DFT results

Formula	Symmetry	Case	Method	Result	expt.
Mg3Sb	No. 221	-	r²SCAN	Voigt-Reuss-Hill Poisson ratio ν_VRH 0.301; vL (polycrystal) 4.559 km s⁻¹; S-wave velocity of the polycrystalline material 2.431 km s⁻¹; Debye temperature derived from elastic moduli 287.0 K	-
MgCr2O4	Fd-3m	at 5 GPa	GGA-PBE	Voigt-Reuss-Hill Poisson ratio ν_VRH 0.336; vL (polycrystal) 8.140 km s⁻¹; S-wave velocity of the polycrystalline material 4.048 km s⁻¹; Debye temperature derived from elastic moduli 620.1 K	-
Al4Sb3P	No. 215	-	GGA-PBEsol	Voigt-Reuss-Hill Poisson ratio ν_VRH 0.275; empirical-model Hv 4.805 GPa; vL (polycrystal) 5.129 km s⁻¹; S-wave velocity of the polycrystalline material 2.857 km s⁻¹; Debye temperature derived from elastic moduli 316.3 K	-
CdZnGa4O8	No. 216	-	GGA-PBEsol	Voigt-Reuss-Hill Poisson ratio ν_VRH 0.338; vL (polycrystal) 6.465 km s⁻¹; S-wave velocity of the polycrystalline material 3.195 km s⁻¹; Debye temperature derived from elastic moduli 480.5 K	-
LaB6	Pm-3m	-	r²SCAN+rVV10	Voigt-Reuss-Hill Poisson ratio ν_VRH 0.195; vL (polycrystal) 8.806 km s⁻¹; S-wave velocity of the polycrystalline material 5.420 km s⁻¹; Debye temperature derived from elastic moduli 821.1 K	Poisson's ratio 0.2, Debye temperature 438 K (calorimetric)
B2 IrAl	Pm-3m	-	GGA-PBE	Voigt-Reuss-Hill Poisson ratio ν_VRH 0.329; vL (polycrystal) 5.134 km s⁻¹; S-wave velocity of the polycrystalline material 2.592 km s⁻¹; Debye temperature derived from elastic moduli 361.2 K	-
Ni2AlO4	Fd-3m	-	GGA-PBE	Voigt-Reuss-Hill Poisson ratio ν_VRH 0.393; vL (polycrystal) 7.139 km s⁻¹; S-wave velocity of the polycrystalline material 3.002 km s⁻¹; Debye temperature derived from elastic moduli 473.4 K	-
Mg3ZnO4	No. 221	-	GGA-PBEsol	Voigt-Reuss-Hill Poisson ratio ν_VRH 0.229; vL (polycrystal) 8.442 km s⁻¹; S-wave velocity of the polycrystalline material 5.007 km s⁻¹; Debye temperature derived from elastic moduli 781.0 K	-
cesium hexachlorotungstate(IV)	No. 225	at the lattice parameters of Rb2WCl6	r²SCAN	Voigt-Reuss-Hill Poisson ratio ν_VRH 0.310; vL (polycrystal) 2.872 km s⁻¹; S-wave velocity of the polycrystalline material 1.508 km s⁻¹; Debye temperature derived from elastic moduli 166.1 K	-
cubic germanium monotelluride	No. 225	-	PBE+SOC	Voigt-Reuss-Hill Poisson ratio ν_VRH 0.176; vL (polycrystal) 4.103 km s⁻¹; S-wave velocity of the polycrystalline material 2.573 km s⁻¹; Debye temperature derived from elastic moduli 280.2 K	GeTe (R3m): Poisson's ratio 0.27 (resonant ultrasound spectroscopy at room temperature), longitudinal speed of sound 2.98 km/s (polycrystal, 300 K, resonant ultrasound), transverse speed of sound 1.8 km/s (polycrystal, resonant ultrasound spectroscopy); GeTe (trigonal, distorted NaCl, R3m): Debye temperature 205 K (calorimetric, three-dimensional Debye fit, 50 K to room temperature)
Cd4TeSe3	P-43m	on the lattice of Hg4TeSe3	GGA-PBEsol	Voigt-Reuss-Hill Poisson ratio ν_VRH 0.342; vL (polycrystal) 3.412 km s⁻¹; S-wave velocity of the polycrystalline material 1.670 km s⁻¹; Debye temperature derived from elastic moduli 179.0 K	-
LuIn3	No. 221	-	r²SCAN	Voigt-Reuss-Hill Poisson ratio ν_VRH 0.308; vL (polycrystal) 3.290 km s⁻¹; S-wave velocity of the polycrystalline material 1.732 km s⁻¹; Debye temperature derived from elastic moduli 200.6 K	Debye temperature 151 K (AuCu3 type, single crystal, Bloch-Grüneisen fit to resistivity)